Computed values

Within vdW-DF3-opt2, Cs2ZnGe3Te8 (P2_12_12_1) is found to have a lattice parameter along the a axis of 8.156 Å, a length of lattice vector b of 12.981 Å and a unit-cell parameter c of 18.805 Å. In the lab, it shows a = 8.134, b = 13.114, c = 18.826 Å (293 K, diffraction, on the paper's own axes). Within vdW-DF2, perovskite potassium trifluorocuprate(II) (I4/mcm) is found to have a lattice parameter along the a axis of 5.993 Å and a unit-cell parameter c of 8.047 Å. Measurements on it find a = 5.855, c = 7.852 Å (tetragonal distorted perovskite, X-ray diffraction). orthorhombic Fe7C3 (Pnma) was studied in PBE+D3, where its lattice parameter along the a axis equals 4.472 Å, its length of lattice vector b equals 6.795 Å and its unit-cell parameter c equals 11.634 Å. As measured, Fe7C3 (Pnma) has a = 4.537, b = 6.892, c = 11.913 Å (diffraction, on the paper's own axes). FeSO4 (ferrous sulphate) (Pnma) was studied in rVV10, where its lattice parameter along the a axis equals 8.802 Å, its length of lattice vector b equals 6.802 Å and its unit-cell parameter c equals 4.829 Å. As measured, it has a = 8.704, b = 6.801, c = 4.787 Å (293 K, diffraction, on the paper's own axes). wurtz-stannite CZSiS was studied in vdW-DF3-opt2, where its lattice parameter along the a axis equals 7.325 Å, its length of lattice vector b equals 6.415 Å and its unit-cell parameter c equals 6.134 Å. In the lab, Cu2ZnSiS4 (Pmn21) shows a = 7.437, b = 6.4, c = 6.139 Å (296 K, diffraction, on the paper's own axes). InBr3 (indium tribromide) (C2/m) was studied in rev-vdW-DF2, where its lattice parameter along the a axis equals 6.770 Å, its length of lattice vector b equals 11.719 Å, its unit-cell parameter c equals 6.705 Å and its ∠(a, c) equals 109.16 °. In experiments on it, a = 6.646, b = 11.641, c = 6.633 Å (diffraction, on the paper's own axes). Within vdW-DF2, C (Fd-3m) is found to have a lattice parameter along the a axis of 3.604 Å. Experimentally, it has a = 3.567 Å (diamond, 300 K). Within r2SCAN+D3, Sb2O5 (diantimony pentoxide) (C2/c) is found to have a lattice parameter along the a axis of 12.658 Å, a length of lattice vector b of 4.788 Å, a unit-cell parameter c of 5.431 Å and a ∠(a, c) of 103.84 °. Experimentally, it has a = 12.65, b = 4.78, c = 5.42 Å (powder, X-ray diffraction, on the paper's own axes). Within PBE+D3, Cr3Si-type triniobium aluminide is found to have a lattice parameter along the a axis of 5.132 Å. Measurements on Nb3Al (Pm-3n) find a = 5.19 Å (powder). BaEu2ZnO5 (Pnma) was studied in PBEsol, where its lattice parameter along the a axis equals 12.417 Å, its length of lattice vector b equals 5.732 Å and its unit-cell parameter c equals 7.151 Å. Experiment gives it a = 12.536, b = 5.791, c = 7.179 Å (powder X-ray Rietveld refinement, on the paper's own axes). Within r²SCAN, kesterite-type copper zinc tin sulphide is found to have a lattice parameter along the a axis of 5.414 Å and a unit-cell parameter c of 10.823 Å. Experimentally, Cu2ZnSnS4 (I-4) has a = 5.419, c = 10.854 Å (powder, stoichiometric, cooled at 1 K/h). zinc-blende beryllium monosulfide was studied in RPBE, where its lattice parameter along the a axis equals 4.917 Å. Experimentally, BeS (F-43m) has a = 4.862 Å (zinc blende). Within PBE, CaB4O7 (calcium tetraborate) (P2_1/c) is found to have a lattice parameter along the a axis of 7.944 Å, a length of lattice vector b of 9.938 Å, a unit-cell parameter c of 14.569 Å and a ∠(a, c) of 120.69 °. Within vdW-DF-cx, Cd2SnO4 (dicadmium stannate) (Pbam) is found to have a lattice parameter along the a axis of 5.594 Å, a length of lattice vector b of 9.914 Å and a unit-cell parameter c of 3.204 Å. Experiment gives it a = 5.546, b = 9.888, c = 3.193 Å (diffraction, on the paper's own axes). Within revTPSS, ScNi2 (Fd-3m) is found to have a lattice parameter along the a axis of 6.817 Å. In the lab, ScNi2 (Fd-3m) shows a = 6.906 Å (diffraction). Within rev-vdW-DF2, monoclinic silver orthovanadate is found to have a lattice parameter along the a axis of 10.072 Å, a length of lattice vector b of 5.047 Å, a unit-cell parameter c of 10.133 Å and a ∠(a, c) of 115.45 °. Experimentally, it has a = 10.176, b = 4.978, c = 10.214 Å (single crystal, 100 K, single-crystal X-ray diffraction, on the paper's own axes). Within r2SCAN+D4, Tl4CdI6 (P4/mnc) is found to have a lattice parameter along the a axis of 9.368 Å and a unit-cell parameter c of 9.824 Å. Experimentally, it has a = 9.229, c = 9.605 Å (293 K, diffraction). β-sodium tetrahydridoborate (P4_2/nmc) was studied in HSE06, where its lattice parameter along the a axis equals 4.335 Å and its unit-cell parameter c equals 5.846 Å. Measurements on NaBH4 (P42/nmc) find a = 4.332, c = 5.869 Å (10 K, neutron powder diffraction). Within revPBE, Y2Fe14B (P4_2/mnm) is found to have a lattice parameter along the a axis of 8.785 Å and a unit-cell parameter c of 12.010 Å. In the lab, it shows a = 8.758, c = 12.005 Å (diffraction). Within rev-vdW-DF2, Pd2HfGa (Fm-3m) is found to have a lattice parameter along the a axis of 6.386 Å. Cs2HgCl4 (caesium tetrachloromercurate) (Pnma) was studied in RPBE, where its lattice parameter along the a axis equals 10.360 Å, its length of lattice vector b equals 8.231 Å and its unit-cell parameter c equals 14.734 Å. Experimentally, it has a = 9.789, b = 7.541, c = 13.418 Å (diffraction, on the paper's own axes). TlBiS2 (thallium bismuth disulfide) (R-3m) was studied in revPBE, where its lattice parameter along the a axis equals 4.194 Å and its unit-cell parameter c equals 22.722 Å. In the lab, it shows a = 4.1, c = 21.9 Å (x-ray diffraction). Within PBE, Heusler Ni2NbGa (Fm-3m) is found to have a lattice parameter along the a axis of 5.991 Å. Experimentally, it has a = 5.958 Å (Cu2MnAl type). Within PBEsol, α-tetraphosphorus trisulfide is found to have a lattice parameter along the a axis of 10.277 Å, a length of lattice vector b of 9.416 Å and a unit-cell parameter c of 14.223 Å. When it is measured, a = 10.456, b = 9.548, c = 13.625 Å (diffraction, on the paper's own axes). AlB2-type magnesium diboride (P6/mmm) was studied in PBEsol, where its lattice parameter along the a axis equals 3.063 Å and its unit-cell parameter c equals 3.499 Å. In the lab, it shows a = 3.085, c = 3.523 Å (polycrystal, XRD Rietveld refinement). chalcopyrite AgFeSe2 (I-42d) was studied in PBE+D3, where its lattice parameter along the a axis equals 5.844 Å and its unit-cell parameter c equals 10.746 Å. rhombohedral caesium germanium chloride (R3m) was studied in HSE06, where its lattice parameter along the a axis equals 7.793 Å and its unit-cell parameter c equals 9.658 Å. Within r2SCANh, Tl3CuNb2Se12 (P2_1/c) is found to have a lattice parameter along the a axis of 9.806 Å, a length of lattice vector b of 13.594 Å, a unit-cell parameter c of 17.070 Å and a ∠(a, c) of 118.29 °. Within optB86b-vdW, rubidium-intercalated graphite (RbC8) is found to have a lattice parameter along the a axis of 4.967 Å, a length of lattice vector b of 8.604 Å and a unit-cell parameter c of 22.375 Å. In experiments on it, a = 4.94, c = 22.73 Å (KC8 type, on the paper's own axes). tetragonal CsPb2Br5 (I4/mcm) was studied in B3LYP, where its lattice parameter along the a axis equals 8.811 Å and its unit-cell parameter c equals 16.473 Å. Measurements on it find a = 8.476, c = 15.197 Å (powder XRD). tetragonal lanthanum carbide (I4/mmm) was studied in revPBE+D3, where its lattice parameter along the a axis equals 3.907 Å and its unit-cell parameter c equals 6.535 Å. Measurements on LaC2 (I4/mmm) find a = 3.94, c = 6.572 Å (body-centred tetragonal). Within optB88-vdW, Ba3Bi2TeO9 (P-3c1) is found to have a lattice parameter along the a axis of 6.245 Å and a unit-cell parameter c of 14.853 Å. As measured, Ba3Bi2TeO9 (P-3c1) has a = 6.183, c = 14.864 Å (diffraction).